Computed values

orthorhombic CaGeP₂ (Pna2₁, #33) was studied in hybrid DFT (HSE06), where its calculated minimum direct energy gap equals 2.16 eV. monoclinic FeCs₂GeTe₄ (C2, #5) was studied in DFT (r2SCAN), where its calculated minimum direct energy gap equals 0.31 eV. Within HSE06+D3, orthorhombic MgH₂SO₄F₂ (Pnma, #62) is found to have a calculated minimum direct energy gap of 8.26 eV, a calculated density of 2.30 g/cm3 and an energy relative to the most stable decomposition products of 39 meV/atom. monoclinic Tl₂O₂F (C2/m, #12) was studied in hybrid DFT (HSE06), where its calculated minimum direct energy gap equals 1.65 eV. Within DFT (r2SCAN), Mn4Ta2O9 (Cc) is found to have a calculated minimum direct energy gap of 2.38 eV. Experimentally, Mn4Ta2O9 (P-3c1) has a band gap of 3.5 eV (powder, UV-vis diffuse reflectance). orthorhombic LiCaSb (lithium calcium antimonide) (Pnma, #62) was studied in r²SCANh, where its calculated minimum direct energy gap equals 1.42 eV, its calculated density equals 3.81 g/cm3 and its energy relative to the most stable decomposition products equals -86 meV/atom. La2I2Br (C2/m) was studied in hybrid DFT (HSE06), where its calculated minimum direct energy gap equals 0.88 eV. tetragonal ordered ZnTe₀.₂₅S₀.₇₅ (I4̄2m, #121) was studied in hybrid DFT (HSE06), where its calculated minimum direct energy gap equals 2.74 eV. chalcopyrite cadmium germanium phosphide was studied in hybrid DFT (HSE06), where its calculated minimum direct energy gap equals 1.67 eV, its calculated density equals 4.56 g/cm3 and its energy relative to the most stable decomposition products equals -14 meV/atom. In experiments on it, the band gap is 1.72 eV (chalcopyrite) and the density is 4.48 g/cm³ (chalcopyrite). Within HSEsol, monoclinic Ag₂TeSe₂S (Cc, #9) is found to have a calculated minimum direct energy gap of 1.96 eV, a calculated fundamental gap including spin–orbit effects of 1.72 eV, a calculated density of 5.97 g/cm3 and an energy relative to the most stable decomposition products of 9 meV/atom. Within DFT-PBE, chalcopyrite lithium indium diselenide (I4̄2d, #122) is found to have a calculated minimum direct energy gap of 1.58 eV. In experiments on LiInSe2 (Pna21), the band gap is 2.86 eV. monoclinic TiCa₂SiO₆ (P2₁/c, #14) was studied in hybrid DFT (HSE06), where its calculated minimum direct energy gap equals 4.47 eV, its calculated density equals 4.16 g/cm3 and its energy relative to the most stable decomposition products equals 87 meV/atom. Within hybrid DFT (HSE06), monoclinic HBr₂ (P2₁/c, #14) is found to have a calculated minimum direct energy gap of 3.18 eV. Within hybrid DFT (HSE06), monoclinic KSiBO₄ (Cm, #8) is found to have a calculated minimum direct energy gap of 7.05 eV. Within r²SCAN+U, K2MnPdF6 (Fm-3m) is found to have a calculated minimum direct energy gap of 1.74 eV. tetragonal LiTlO₂ (lithium thallium oxide) (I4₁/amd, #141) was studied in DFT (r2SCAN), where its calculated minimum direct energy gap equals 1.74 eV. monoclinic Li₃Lu₅O₉ (lithium lutetium oxide) (Pc, #7) was studied in hybrid DFT (HSE06), where its calculated minimum direct energy gap equals 5.93 eV, its calculated density equals 8.11 g/cm3 and its energy relative to the most stable decomposition products equals 40 meV/atom. Within hybrid DFT (HSE06), tetragonal PdBiO₂Br (I4mm, #107) is found to have a calculated minimum direct energy gap of 1.73 eV. rhombohedral MgVO₂ (magnesium vanadium oxide) (R3̄m, #166) was studied in hybrid DFT (HSE06), where its calculated minimum direct energy gap equals 3.58 eV. Within hybrid DFT (HSE06), CsTaF6 (R-3) is found to have a calculated minimum direct energy gap of 8.70 eV. Within hybrid DFT (HSE06), orthorhombic Tl₅Pd₂F₁₃ (thallium palladium fluoride) (Cmmm, #65) is found to have a calculated minimum direct energy gap of 2.29 eV. orthorhombic WIBr₂ (Amm2, #38) was studied in HSE06+D3, where its calculated minimum direct energy gap equals 1.94 eV and its calculated density equals 6.63 g/cm3. Within DFT-PBE, rhombohedral RbTeF₇ (R3m, #160) is found to have a calculated minimum direct energy gap of 3.41 eV. Within DFT-PBE, hexagonal RbVCl₃ (rubidium vanadium chloride) (P6₃/mmc, #194) is found to have a calculated minimum direct energy gap of 1.65 eV. Within hybrid DFT (HSE06), cubic thallium hexafluorogermanate (Fm3̄m, #225) is found to have a calculated minimum direct energy gap of 6.03 eV. Within hybrid DFT (HSE06), vacancy-ordered double perovskite rubidium hexaiodostannate (P4/mnc, #128) is found to have a calculated minimum direct energy gap of 1.36 eV. Within hybrid DFT (HSE06), BaSn2S4 (Ama2) is found to have a calculated minimum direct energy gap of 2.54 eV. Within DFT-PBE, monoclinic BaSiOSe₂ (P2₁, #4) is found to have a calculated minimum direct energy gap of 3.44 eV. LiGdO2 (P21/c) was studied in hybrid DFT (HSE06), where its calculated minimum direct energy gap equals 5.76 eV and its calculated density equals 7.09 g/cm3. Within DFT (r2SCAN), cubic europium(II) chloride is found to have a calculated minimum direct energy gap of 1.43 eV. tetragonal Cu₂ThN₂ (copper thorium nitride) (I4₁/amd, #141) (NSP calculation) was studied in r²SCAN+rVV10, where its calculated minimum direct energy gap equals 0.11 eV. rhombohedral Cs₂Al₂U₃O₁₃ (cesium aluminum uranium oxide) (R3̄m, #166) was studied in r²SCAN+U, where its calculated minimum direct energy gap equals 2.31 eV.